Computed values

formula, space group, case, method, remark, result, measured
MoZnInF6, P312, -, PBEsol, -, Debye temperature derived from elastic moduli 211.9 K, -
Fe6Co4NiPt, C2/m, -, rVV10, -, total magnetic moment per atom 1.97 Bohr magnetons per atom, -
tetragonal MgCu2SiTe4, I-42m, -, TPSSh, -, computed bandgap 1.40 eV, -
tetragonal indium phosphate, I4_1/amd, -, HSE06, -, computed bandgap 5.16 eV, "InPO4 (orthorhombic, Cmcm): band gap = 4.5 eV"
CaMgZnAl, F-43m, -, r²SCAN, without LO-TO splitting, highest Γ-point phonon frequency 259 cm⁻¹, -
trigonal SnGe3, P3m1, uniaxial strain ∥ [11-20]: -1%, HSE06, -, N(E) within ~0.2 eV of EF 0.018 states/eV per atom, -
Sc2CH2, P-3m1, -0.5% biaxial strain in the (0001) plane, r²SCAN, without LO-TO splitting, highest Γ-point phonon frequency 1173 cm⁻¹, -
Ca2La4CoNi3, Cm, -, r²SCAN, -, minimum first-shell coordination distance d_min of Ca 3.351 Å; distance from calcium to the furthest atom in its first coordination sphere 3.484 Å, -
AgAuBr2Cl2, P-1, "-4.5% biaxial strain in the (001) plane, other dimensions held", PET-MAD-S 1.6+D3(BJ) (machine-learned potential), without LO-TO splitting, highest Γ-point phonon frequency 345 cm⁻¹, -
rhombohedral In4NP2As, R3m, external pressure of 6 GPa, PET-MAD-S 1.6 (machine-learned potential), without LO-TO splitting, highest Γ-point phonon frequency 550 cm⁻¹, -
Au2AgZn, P4/mmm, at 9 GPa, HSE06, -, frequency of the lowest Γ-point optical mode (negative values denote imaginary frequencies) 77.19 cm⁻¹, -
MnP-type palladium monogermanide, Pnma, -, HSE12s, -, atomic volume 15.9 Å3/atom, volume = 15.75 Å³/atom (diffraction)